AgAuGa2Se4 (P2/m, monoclinic) by DD-RSH-CAM → theoretical VBM–CBM gap 3.9 eV
Mg2Si2P3Bi (C2, monoclinic) by r2SCAN+D4 → min. optical phonon freq. at Γ (imag. as negative) 84.39 1/cm
Ga3In2P4Sb (Cm) by HSE03 → CBM effective mass 0.09 m₀
TlAlPAs (R3m, rhombohedral) by r²SCAN → hole effective mass (harmonic mean over directions) 0.112 m₀, Hill shear modulus 34.84 GPa, Hill Young's modulus EH 88.67 GPa, elastic stiffness constant C11 119.5 GPa, elastic stiffness constant C12 42.23 GPa
Gd6TeO12 (R-3, rhombohedral) by HSE06 → K0 147 GPa
SrBi2S6 (P-31m, trigonal), +2% uniaxial strain along [1-100] by SevenNet-l3i5 (machine-learned potential) → mean atomic volume 28 Å3/atom
full-Heusler TiCo2Ga, +1.5% biaxial strain in the (001) plane by PBEsol → DOS near EF (about ±0.2 eV) 0.508 states/eV per atom, mean Fermi speed 2.638 10⁵ m/s, spin polarization near EF 59.90 %, maximum local spin moment 0.577 μB, strain energy per atom 4.085 meV per atom, direction-averaged in-plane stress σip (positive for tension) 3.678 GPa
Ta3Ti2CN4 (P-6m2) by r²SCAN → magnetic moment per atom 0.1 μ_B/atom
InAl2N3 (P-3m1, trigonal), +3% uniaxial strain along [1-100] by GLLB-SC → theoretical VBM–CBM gap 3.9 eV
B2 AuMg by LDA → DOS near EF (about ±0.4 eV) 0.277 states/eV per atom
Hf3Se2 (I4/mmm, tetragonal) by HISS → theoretical VBM–CBM gap 0.0 eV
Sr2CaPbTe4 (P2/m, monoclinic), +1.5% uniaxial strain along [001] by GW (G0W0 from r2SCAN) → theoretical minimum vertical band gap 3.077 eV
Pt2MgGa (P4/mmm, tetragonal), on the lattice of Pt2AgGa by AM05 → DOS near EF (about ±0.2 eV) 0.250 states/eV per atom, mean Fermi speed 8.666 10⁵ m/s
MoWGe4 (Cmmm, orthorhombic), at 3 GPa by PBEsol (remark: without LO-TO splitting) → top zone-centre optical mode 277 1/cm
Ta3NbCr2 (P4/mmm, tetragonal), on the lattice of Ta3NbMo2 by HSE06 → theoretical VBM–CBM gap 0.0 eV
ThSi2-type YSi2 (I41/amd) by r²SCAN → mean atomic volume 19 Å3/atom [experiment: YSi2 (P6/mmm): volume 17.53 Å³/atom (diffraction)]
CsSrAs (P4/nmm, tetragonal) by optB88-vdW → hole effective mass (harmonic mean over directions) 1.023 m₀
InGa3P2As2 (P3m1, trigonal), at 2 GPa by PET-OMAD-S (machine-learned potential) → mean atomic volume 22 Å3/atom
Ag2CdGeSeTe3 (Cm), +1% uniaxial strain along [100] by r²SCAN → min. optical phonon freq. at Γ (imag. as negative) 27.38 1/cm
Mo2Si (I4/mcm) by SevenNet-l3i5 (machine-learned potential) (remark: without LO-TO splitting) → top zone-centre optical mode 427 1/cm
SnTeSe (P1) by HSE06 → theoretical VBM–CBM gap 0.0 eV
Fr2Cs6Te3Se (Fmm2) by PET-MAD-S 1.6 (machine-learned potential) → formation energy per atom -1.2 eV per atom
antiperovskite Mg3NBi by LDA → mean atomic volume 16 Å3/atom
InTaF6 (Fm-3m, cubic) by SevenNet-l3i5 (machine-learned potential) (remark: without LO-TO splitting) → top zone-centre optical mode 647 1/cm